Computed values

At the HSE06 level, Sr2ZnWO6 (I4/m) shows a calculated band-gap energy of 4.60 eV.
According to r2SCAN+rVV10, LiNbO3-type manganese metastannate has a mass per unit volume of 6.33 g/cc, a formation energy with respect to competing phases of 37 meV/atom and a cohesive energy of 5.03 eV/atom.
At the r2SCAN level, Cs6AuO2I (P-6m2, hexagonal) shows a volume per atom of 39.6 Å³ per atom.
At the HSE06 level, RbPO3 (Cmc21) shows a volume per atom of 18.3 Å³ per atom. As measured, RbPO3 (P21/c) has a volume of 16.50 Å³/atom (diffraction).
At the HSEsol level, CdIn4P4Se (R3m, rhombohedral) shows a volume per atom of 25.6 Å³ per atom.
At the HSE06 level, BaPt(CN)4 (P4/mmm, tetragonal) shows a calculated min. direct gap of 3.63 eV.
According to r2SCAN, CeIrGe2 (Cmcm, orthorhombic) has a volume per atom of 20.3 Å³ per atom.
At the r2SCAN level, MnFe2S4 (R3m, rhombohedral) shows a max. atomic moment of 3.92 μ_B, a Js of 0.43 T, an absolute DOS spin polarization at EF of 6 % and an energy gain of the FM state over the most stable alternative spin configuration of -246.8 meV per magnetic atom.
According to r2SCAN+D4, (C2N2SCl2)(Cl2) (P21/m, monoclinic) has a volume per atom of 22.0 Å³ per atom.
At the r2SCAN level, Y(BF4)F2 (I-4, tetragonal) shows a total magnetic moment per atom of 0.00 μB/atom.
According to r2SCAN+rVV10, SrLaTaO5 (C2/m, monoclinic) has a total magnetic moment per atom of 0.00 μB/atom.
According to r2SCAN, La3FeSb6 (C2, monoclinic) has a mass per unit volume of 6.76 g/cc, a cohesive energy of 4.06 eV/atom and a DOS at EF of 0.337 per eV per atom.
According to PBE, Tc2OsC (P-6m2, hexagonal) has a mass per unit volume of 13.64 g/cc, a formation energy with respect to competing phases of 16 meV/atom, a cohesive energy of 7.56 eV/atom and a DOS at EF of 0.49 per eV per atom.
According to r2SCAN, La2RhO4 (Cmce, orthorhombic) (remark: the magnetic order is undecided) has a max. atomic moment of 0.64 μ_B, a Js of 0.11 T and an energy gain of the FM state over the most stable alternative spin configuration of 0.0 meV per magnetic atom.
At the r2SCAN level, Fe2Co2Zn (R-3m) shows a max. atomic moment of 2.87 μ_B, a Js of 1.77 T, an absolute DOS spin polarization at EF of 40 % and an energy gain of the FM state over the most stable alternative spin configuration of 161.2 meV per magnetic atom.
According to r2SCAN linear response, Monte Carlo, GaMoO3 (R-3) (transition: Néel) has an antiferromagnetic ordering temperature T_N from linear-response exchange parameters of 768 K.
At the HSEsol level, BaGa2SiTe6 (P1, triclinic) shows a calculated band-gap energy of 1.84 eV.
According to r2SCAN, NaEuO2 (I41/amd, tetragonal) has a volume per atom of 14.4 Å³ per atom.
According to r2SCAN+rVV10, Rb2PdSe2 (Immm, orthorhombic) has a calculated min. direct gap of 1.62 eV.
At the r2SCAN+rVV10 level, AgVF6 (R-3, rhombohedral) shows a volume per atom of 11.8 Å³ per atom.
At the r2SCAN level, CsRbCrO4 (P3m1) shows an E_f of -2.14 eV/atom.
According to HSE06, KAlF3 (Fm-3m, cubic) has a calculated band-gap energy of 4.29 eV.
According to HSEsol, Li2GaAlS4 (I-4, tetragonal) has a volume per atom of 19.5 Å³ per atom.
At the HSE06 level, Cs4ZrSnBi4 (I222, orthorhombic) shows a volume per atom of 49.5 Å³ per atom.
At the PBE against the same mixture level, Cd2SnS4 (Imma, orthorhombic) (compare: mixture) shows an energy above the competing phase assemblage with the Perdew-Burke-Ernzerhof functional of 52 meV/atom.
At the PBE level, potassium hexafluoroarsenate (KAsF6) (Fm-3m, cubic) shows a total magnetic moment per atom of 0.00 μB/atom.
According to r2SCAN+rVV10, vanadium oxyhydroxide (VO(OH)) (Cmc21, orthorhombic) has a total magnetic moment per atom of 0.00 μB/atom.
At the r2SCAN level, LaIn7 (P4/mmm, tetragonal) shows a shear modulus G of 5 GPa and a tensile modulus of 15 GPa.
At the PBE level, U5Sb3Te (P63/mcm, hexagonal) shows a max. atomic moment of 2.49 μ_B, a Js of 0.72 T, an absolute DOS spin polarization at EF of 69 % and an energy gain of the FM state over the most stable alternative spin configuration of 36 meV per magnetic atom.
At the r2SCAN level, Li3Hf3N5 (R3m, rhombohedral) shows a total magnetic moment per atom of 0.00 μB/atom.
At the HSE06 level, CsK2Ag3P2 (R-3m, rhombohedral) shows a calculated min. direct gap of 1.72 eV.
According to G0W0 from r2SCAN (with r2SCAN's spin-orbit coupling added), Ir3TeBr7 (Cm, monoclinic) has a smallest direct bandgap in single-shot GW (G₀W₀) with spin–orbit effects of 2.21 eV and a calculated Eg,dir − Eg (G0W0+SOC) of 0.02 eV.